Within DFT-PBE, Pt4Zn3Sn3 (P2/m) is found to have a density of electronic states g(E) within roughly 0.2 eV on either side of the Fermi level of 0.280 states/eV per atom.
TaAlS4 (No. 109) was studied in DFT (LDA) (remark: doubtful: it includes the strain energy of another functional's geometry), where its heat of formation equals -0.98 eV atom⁻¹.
Within DFT-PBE, AuPdTi2 (No. 25) (+0.75% strain applied along the [001] axis) is found to have a V/N of 16.4 Å³/atom.
Within rigid-ion Morse (force field), ordered Mg0.25Zn0.75O (No. 121) (under biaxial strain of +1.5% in the (001) plane) is found to have a strain energy E_s of 1.104 meV per atom and a mean in-plane stress σ_∥ (positive = tensile) of 0.958 GPa.
Ga (Fm-3m) was studied in PBE+D3, where its density of electronic states g(E) within roughly 0.2 eV on either side of the Fermi level equals 0.379 states/eV per atom and its average electron speed at the Fermi level equals 16.37 10⁵ m/s.
Within DFT (LDA), Al2PBr (No. 187) is found to have a V/N of 24.1 Å³/atom.
InGa3S4 (P3m1) was studied in PBE+D3, where its heat of formation equals -0.67 eV atom⁻¹.
Pt2Li (No. 227) was studied in DFT-PBE, where its V/N equals 17.1 Å³/atom. Experimentally, it has a volume of 18.29 Å³/atom (diffraction).
Within DFT-PBEsol, ordered Sn0.5Ge0.5N (No. 46) (under biaxial strain of +1% in the (001) plane) is found to have a m_h* (harmonic average over directions) of 0.565 mₑ, a strain energy E_s of 1.666 meV per atom and a mean in-plane stress σ_∥ (positive = tensile) of 2.301 GPa.
Ga3AlN4 (P-43m) (+0.5% uniaxial strain along [111]) was studied in GFN1-xTB (tight binding), where its strain energy E_s equals 0.166 meV per atom and its uniaxial stress σ (positive in tension) equals 0.827 GPa.
PdPtNa4F12 (No. 166) was studied in SCAN (remark: doubtful), where its m_h* (harmonic average over directions) equals 7.180 mₑ.
A sheet of TiS2 (on the lattice of SnS2) was studied in hybrid DFT (HSE06), where its electron affinity χ equals 5.36 eV.
CoFeB2 (No. 26) (under biaxial strain of -3.6% in the (001) plane) was studied in SCAN, where its total magnetic moment per atom equals 0.32 μ_B/atom.
ZrPCl (No. 156) (under biaxial strain of +1.6% in the (0001) plane) was studied in DFT (LDA), where its V/N equals 22.5 Å³/atom.
NaBiTi2O6 (P4mm) was studied in PW91 (remark: doubtful: it relaxed to a cell whose proportions differ from the given one's by over 8%), where its V/N equals 12.9 Å³/atom.
Within DFT-PBE, wurtzite GaN (No. 186) (pressure: 6 GPa) is found to have a length of lattice vector a of 3.184 Å, a c lattice constant of 5.187 Å, a D_calc of 6.106 g/cm3, an average nearest-neighbor distance ⟨d_NN⟩ of 1.947 Å, a min. Ga–1NN distance of 1.947 Å and a first-shell Ga bond distance (max.) of 1.954 Å. In the lab, GaN (P63mc) at ambient pressure shows a density of 6.1 g/cm³ (298 K). In the lab, GaN (hexagonal, P63mc) at ambient pressure shows a = 3.18, c = 5.17 Å (300 K).